Calculated properties

## TlSe-type TlInTe2 in I4/mcm, (101) surface, 8.1 Å film
PBE results
calculated VBM–CBM gap: 0.76 eV
experiment: bulk TlInTe2 (I4/mcm): band gap = 0.86 eV (indirect)

## tetragonal Ba3In2O5F2 in I4/mmm, tetragonal, Ti_In center, site fraction 1/4
vdW-DF-cx results
remark: doubtful
total magnetic moment per cell: 0.124 μ_B
highest spin magnetic moment among all atomic sites: 0.052 μ_B

## TiCuAl4 in Amm2, (010) surface, 7.9 Å film
PBE results
average nearest-neighbor distance: 2.631 Å
film thickness t from the outermost nuclear positions: 6.160 Å
shortest nearest-neighbor distance: 2.495 Å

## Bi2Sb4Se2Te7 in P1, Hf substituting for Bi (next to 2 Se and 4 Te), 1 in 4
PBEsol results
a: 4.268 Å
cell parameter along the b axis: 10.23 Å
cell length c: 11.17 Å
average distance from the impurity site to the 6 nearest atoms: 2.833 Å
atomic volume change ΔΩ/Ω0: -0.667 %

## rhombohedral lithium tantalum niobium oxide (Li2TaNbO6) in R3, rhombohedral, neutral O_i center, supercell of 40 atoms
PBEsol results
calculated maximum bandgap in the neighbourhood of the Fermi energy: 2.832 eV
calculated energy gap between occupied and unoccupied states: 2.832 eV

## chalcopyrite CuInSe2 in I-42d, (110) surface, 4.2 Å film
PBEsol results
calculated minimum direct energy gap: 1.211 eV
experiment: bulk CuInSe2 (chalcopyrite, I-42d): band gap = 0.98 eV

## monoclinic In4GaP4As in Cm, monoclinic
rSCAN results
calculated maximum bandgap in the neighbourhood of the Fermi energy: 0.279 eV
calculated energy gap between occupied and unoccupied states: 0.279 eV

## triclinic Mg3ZnGe2Si2N8 in P1, triclinic
HSE06@PBE results
calculated VBM–CBM gap: 4.33 eV

## rhombohedral ordered PbSe0.5Te0.5 in R-3m, rhombohedral, Bi_Pb center, site fraction 1/14
PBE results
calculated maximum bandgap in the neighbourhood of the Fermi energy: 0.428 eV
calculated energy gap between occupied and unoccupied states: 0.000 eV
experiment: undoped PbSe0.5Te0.5 (alloy, Fm-3m): band gap = 0.3 eV (300 K, optical gap)

## Sn3S2O4, 2D form
PBE results
ionization potential: 7.48 eV

## hexagonal ordered Pd2Ge0.5Si0.5 in P-6, hexagonal, Ga_Ge center (site 3 of 3), site fraction 1/6
r2SCAN results
D(E) averaged from about 0.4 eV below to about 0.4 eV above EF: 0.247 states/eV per atom

## geikielite (MgTiO3) in R-3, rhombohedral
r2SCAN+rVV10 results
calculated VBM–CBM gap: 4.07 eV
experiment: band gap = 3.7 eV (geikielite)

## FeB-type YNi
PBEsol results
a: 7.028 Å
cell parameter along the b axis: 4.078 Å
cell length c: 5.398 Å
mass density: 6.337 g/cm^3
average nearest-neighbor distance: 2.659 Å
shortest nearest-neighbor distance: 2.485 Å
experiment: a = 7.156, b = 4.124, c = 5.515 Å (diffraction, on the paper's own axes)

## theta-TaN(11-20) in P-6m2, hexagonal, 10.2-Å-thick slab
r2SCAN results
average nearest-neighbor distance: 2.166 Å
film thickness t from the outermost nuclear positions: 8.654 Å
shortest nearest-neighbor distance: 2.055 Å

## GdSb in Fm-3m
PBE results
remark: doubtful
D(E) averaged from about 0.2 eV below to about 0.2 eV above EF: 0.156 states/eV per atom
spin polarization ratio near the Fermi energy: 8.92 %

## orthorhombic titanium silicide (TiSi) in Cmmm, orthorhombic, Nb_Ti center, 25% Nb doping
r2SCAN results
D(E) averaged from about 0.4 eV below to about 0.4 eV above EF: 0.548 states/eV per atom

## CuCr2Se4 in I41/amd, Ag substituting for Cu, 1 in 4
PBEsol results
a: 7.269 Å
cell length c: 10.30 Å
average distance from the impurity site to the 4 nearest atoms: 2.488 Å
atomic volume change ΔΩ/Ω0: 2.136 %

## monoclinic thallium titanium selenide (TlTi5Se8) in C2/m, monoclinic, neutral Tl_i center, pure-element reservoirs, 28-atom supercell
MACE-MPA-0 (machine-learned potential) results
E_f: 1.69 eV

## Ni2Al5 in R-3m
LDA results
a: 2.791 Å
cell length c: 42.33 Å
mass density: 4.402 g/cm^3
average nearest-neighbor distance: 2.473 Å
shortest nearest-neighbor distance: 2.415 Å

## tetragonal lanthanum copper germanide (LaCu2Ge2) in I4/mmm, tetragonal, (1 0 0) facet, 4.2-Å-thick slab
PBE results
workfunction: 3.84 eV

## alpha-quartz GeO2 in P3221
PBEsol results
a: 4.980 Å
cell length c: 5.717 Å
mass density: 4.245 g/cm^3
average nearest-neighbor distance: 1.769 Å
shortest nearest-neighbor distance: 1.769 Å
experiment: a = 4.987, c = 5.652 Å (alpha-quartz type, 300 K, diffraction), density = 4.228 g/cm³ (hexagonal, α-quartz type)

## triclinic Li4Si3GeO10 in P1, triclinic
WC results
remark: doubtful: it includes the strain energy of another functional's geometry
E_form: -2.38 eV atom⁻¹

## Sn3SSe5 in Cm, sheet, 1 layer
PBE+D3(BJ) results
directionally averaged hole effective mass (harmonic mean): 0.408 m0

## tetragonal Y3Au2 intermetallic in P4/mbm, tetragonal
PBEsol results
D(E) averaged from about 0.4 eV below to about 0.4 eV above EF: 1.080 states/eV per atom

## trigonal ordered Ga0.5Al0.5N(11-20) in P3m1, trigonal, 7.9-Å-thick slab
PBE results
average nearest-neighbor distance: 1.871 Å
film thickness t from the outermost nuclear positions: 6.462 Å
shortest nearest-neighbor distance: 1.802 Å

## orthorhombic titanium tantalum oxide (TiTaO4) in Cmmm, orthorhombic
SevenNet-l3i5 (machine-learned potential) results
cell volume per atom: 11.5 A^3/atom

## CdZnO2 in P4/mmm, neutral O vacancy (next to 4 Cd and 2 Zn), 32-atom cell
LDA results
remark: doubtful: the average over energy may be far from the value at the Fermi level itself, and can even change the other way
D(E) averaged from about 0.4 eV below to about 0.4 eV above EF: 0.033 states/eV per atom

## zirconium tantalum tin sulfide (ZrTaSnS6), 2D form
LDA results
D(E) averaged from about 0.4 eV below to about 0.4 eV above EF: 0.262 states/eV per atom

## tetragonal Co2NiAl intermetallic in I4/mmm, tetragonal, (1 0 0) facet, 7.0-Å-thick slab
LDA results
D(E) averaged from about 0.2 eV below to about 0.2 eV above EF: 1.345 states/eV per atom
spin polarization ratio near the Fermi energy: -68.34 %
highest spin magnetic moment among all atomic sites: 1.362 μ_B

## gamma-GaSe, 2D form, 2 layers thick
LDA results
electron affinity: 4.39 eV
experiment: GaSe (phase not stated): electron affinity = 3.35 eV

## TaNbC in P31m
r2SCAN results
cell volume per atom: 13.9 A^3/atom

## orthorhombic tungsten molybdenum silicide (W2MoSi6) in C222, orthorhombic, (0 0 1) facet, 13.2-Å-thick slab
PBEsol results
average nearest-neighbor distance: 2.497 Å
film thickness t from the outermost nuclear positions: 11.09 Å
shortest nearest-neighbor distance: 2.431 Å